Computed values

Q: What does r²SCAN+rVV10 shifted to the HSE06 gap give for BaLaAgTe3 in P21/m?
A: The refractive index at 589 nm for light polarized at 34° to a is 3.03, the n at 589 nm along the indicatrix axis 48° from the crystallographic c axis is 3.09 and the RI at 589 nm (along b) is 3.13.

Q: What does r²SCAN+U shifted to the HSE06 gap give for monoclinic Mn₄Sr₇O₁₂ in P2₁/c?
A: The refractive index at 589 nm for light polarized at 28° to a is 2.12, the RI at 589 nm (along b) is 2.13 and the n at 589 nm along the indicatrix axis 24° from the crystallographic c axis is 2.21.

Task: estimate the r²SCAN+rVV10 shifted to the HSE06 gap result for triclinic C₈H₅Mn₂NO₈ in P1̄.
Answer: refractive index at 589 nm for light polarized at 28° to a 1.62, n at 589 nm along the indicatrix axis 11° from the crystallographic c axis 1.93 and RI (λ = 589 nm, close to the ac-plane normal) 1.95

Task: estimate the r²SCAN+U shifted to the HSE06 gap result for Ag2MgMn2O6 in R-3.
Answer: n(E ⊥ c) at 589 nm 2.67 and index of refraction along c at a wavelength of 589 nm 2.62

Q: What does r²SCAN+U shifted to the HSE06 gap give for tetragonal V₄MgO₉ in P4/n?
A: The n(E ⊥ c) at 589 nm is 1.97 and the index of refraction along c at a wavelength of 589 nm is 2.26.

Task: estimate the r²SCAN shifted to the HSE06 gap result for hexagonal TmFrO₂ in P6₃/mmc.
Answer: n(E ⊥ c) at 589 nm 2.04 and index of refraction along c at a wavelength of 589 nm 1.97

Task: estimate the r²SCAN+U shifted to the HSE06 gap result for monoclinic TcNiBi₂O₆ in P2₁/c.
Answer: n at 589 nm along the indicatrix axis 14° from the crystallographic c axis 2.70, RI at 589 nm (along b) 2.71 and refractive index at 589 nm for light polarized at 21° to a 2.74

Task: estimate the r²SCAN shifted to the HSE06 gap result for ZnPdTeO6 in P-31c.
Answer: n(E ⊥ c) at 589 nm 2.55 and index of refraction along c at a wavelength of 589 nm 2.25

Task: estimate the r²SCAN+rVV10 shifted to the HSE06 gap result for monoclinic UGa₂TlBr₈ in P2/m.
Answer: refractive index at 589 nm for light polarized at 33° to a 1.69, n at 589 nm along the indicatrix axis 33° from the crystallographic c axis 2.04 and RI at 589 nm (along b) 2.22

Q: What does r²SCAN+rVV10 shifted to the HSE06 gap give for triclinic C₁₁H₁₁N₅O₄ in P1̄?
A: The refractive index at 589 nm for light polarized at 40° to a is 1.54, the refractive index at 589 nm in a direction 26° from the b axis is 1.95 and the n at 589 nm along the indicatrix axis 36° from the crystallographic c axis is 2.18.

Q: What does r²SCAN+rVV10 shifted to the HSE06 gap give for triclinic C₈H₉BrN₂O₄ in P1̄?
A: The refractive index at 589 nm in a direction 32° from the b axis is 1.63, the n at 589 nm along the indicatrix axis 28° from the crystallographic c axis is 1.79 and the refractive index at 589 nm for light polarized at 4° to a is 1.84.

Measurements on GaS (P63/mmc) find a refractive index of 2.715 (at 633 nm). Measurements on GaS (beta, hexagonal layered, P63/mmc) find a refractive index of 2.65 (single crystal, at 1000 nm, in the basal plane, 300 K, optical transmission and reflection).
Q: What does r²SCAN+rVV10 shifted to the HSE06 gap give for rhombohedral GaS (gallium monosulfide) in R3m?
A: The n(E ⊥ c) at 589 nm is 2.64 and the index of refraction along c at a wavelength of 589 nm is 2.62.

Task: estimate the r²SCAN+rVV10 shifted to the HSE06 gap result for monoclinic C₁₃H₁₃NO₂ in Cc.
Answer: RI at 589 nm (along b) 1.66, n at 589 nm along the indicatrix axis 33° from the crystallographic c axis 1.80 and refractive index at 589 nm for light polarized at 44° to a 1.88

Q: What does r²SCAN+rVV10 shifted to the HSE06 gap give for triclinic C₁₂H₇BrCl₂O₃S in P1̄?
A: The refractive index at 589 nm for light polarized at 48° to a is 1.67, the refractive index at 589 nm for light polarized at 42° to a is 1.92 and the n at 589 nm along the indicatrix axis 23° from the crystallographic c axis is 1.97.

In experiments on BiOBr (layered BiOBr, P4/nmm), the refractive index is 2.2 (nanostructure, at 1550 nm, in the basal plane, spectral ellipsometry).
Task: estimate the r²SCAN shifted to the HSE06 gap with spin–orbit coupling result for tetragonal bismuth(III) oxybromide in P4/nmm.
Answer: n(E ⊥ c) at 589 nm 2.79 and index of refraction along c at a wavelength of 589 nm 2.49

Q: What does r²SCAN+U shifted to the HSE06 gap give for triclinic WFe₂Li₄TeO₁₂ in P1?
A: The refractive index at 589 nm for light polarized at 31° to a is 2.49, the n at 589 nm along the indicatrix axis 17° from the crystallographic c axis is 3.73 and the refractive index at 589 nm in a direction 32° from the b axis is 3.96.

Q: What does r²SCAN+rVV10 shifted to the HSE06 gap give for triclinic C₅H₁₅B₁₀IO₂ in P1̄?
A: The refractive index at 589 nm for light polarized at 32° to a is 1.76, the refractive index at 589 nm for light polarized at 59° to a is 1.77 and the n at 589 nm along the indicatrix axis 26° from the crystallographic c axis is 1.83.

Task: estimate the r²SCAN shifted to the HSE06 gap result for Mg2AlPaS6 in R3.
Answer: n(E ⊥ c) at 589 nm 2.67 and index of refraction along c at a wavelength of 589 nm 2.69

Task: estimate the r²SCAN+rVV10 shifted to the HSE06 gap result for triclinic C₁₇H₁₄CoN₂O₄ in P1̄.
Answer: n_a(589 nm) 1.61, refractive index at 589 nm in a direction 25° from the b axis 1.96 and n at 589 nm along the indicatrix axis 23° from the crystallographic c axis 2.08

Q: What does r²SCAN+rVV10 shifted to the HSE06 gap give for triclinic C₂₂H₂₀F₁₂HgN₄P₂ in P1̄?
A: The n at 589 nm along the indicatrix axis 49° from the crystallographic c axis is 1.64, the refractive index at 589 nm in a direction 39° from the b axis is 1.71 and the refractive index at 589 nm for light polarized at 27° to a is 1.84.

Q: What does r²SCAN+U+rVV10 shifted to the HSE06 gap give for monoclinic C₂₀H₂₈MnNa₂O₂₆ in C2/m?
A: The refractive index at 589 nm for light polarized at 20° to a is 1.47, the n at 589 nm along the indicatrix axis 33° from the crystallographic c axis is 1.80 and the RI at 589 nm (along b) is 1.81.

Task: estimate the r²SCAN shifted to the HSE06 gap result for Ra3MgTa2O9 in P-3m1.
Answer: n(E ⊥ c) at 589 nm 2.10 and index of refraction along c at a wavelength of 589 nm 2.08

Measurements on ZnSiAs2 (I-42d) find a refractive index of 3.1685 (at 11500 nm, in the basal plane, 300 K) and a refractive index of 3.3928 (at 1000 nm, along c, prism).
Task: estimate the r²SCAN shifted to the HSE06 gap result for chalcopyrite zinc silicon diarsenide.
Answer: n(E ⊥ c) at 589 nm 3.75 and index of refraction along c at a wavelength of 589 nm 3.82

Q: What does r²SCAN shifted to the HSE06 gap with spin–orbit coupling give for tetragonal CdLiFrTe₂ in I4̄m2?
A: The n(E ⊥ c) at 589 nm is 2.69 and the index of refraction along c at a wavelength of 589 nm is 2.64.

Task: estimate the r²SCAN+rVV10 shifted to the HSE06 gap result for Ag2HgCl4 in I-4.
Answer: n(E ⊥ c) at 589 nm 2.22 and index of refraction along c at a wavelength of 589 nm 2.02

Q: What does r²SCAN shifted to the HSE06 gap give for Li2ZnN2H2 in Pbcn?
A: The n_a(589 nm) is 2.02, the RI at 589 nm (along b) is 1.92 and the index of refraction along c at a wavelength of 589 nm is 2.04.

Task: estimate the r²SCAN+rVV10 shifted to the HSE06 gap result for monoclinic LaPS₄ in P2₁/c.
Answer: refractive index at 589 nm for light polarized almost perpendicular to the bc plane 2.28, RI at 589 nm (along b) 2.36 and n at 589 nm along the indicatrix axis 6° from the crystallographic c axis 2.42

Q: What does r²SCAN shifted to the HSE06 gap give for trigonal CoNaFr₂H₆ in P3̄m1?
A: The n(E ⊥ c) at 589 nm is 1.78 and the index of refraction along c at a wavelength of 589 nm is 1.75.

Q: What does r²SCAN shifted to the HSE06 gap give for orthorhombic CuLi₂F₆ in Pnnm?
A: The n_a(589 nm) is 1.89, the RI at 589 nm (along b) is 2.10 and the index of refraction along c at a wavelength of 589 nm is 1.95.

Q: What does r²SCAN+U shifted to the HSE06 gap give for triclinic NiV₅P₆O₂₄ in P1?
A: The n at 589 nm along the indicatrix axis 29° from the crystallographic c axis is 1.71, the refractive index at 589 nm for light polarized at 55° to a is 2.05 and the refractive index at 589 nm in a direction 51° from the b axis is 2.10.

Q: What does r²SCAN shifted to the HSE06 gap give for orthorhombic V₂AuS₄ in Imm2?
A: The n_a(589 nm) is 3.01, the RI at 589 nm (along b) is 3.35 and the index of refraction along c at a wavelength of 589 nm is 3.18.

Task: estimate the r²SCAN shifted to the HSE06 gap result for orthorhombic NbMg₂LaN₄ in Pmn2₁.
Answer: n_a(589 nm) 2.52, RI at 589 nm (along b) 2.43 and index of refraction along c at a wavelength of 589 nm 2.45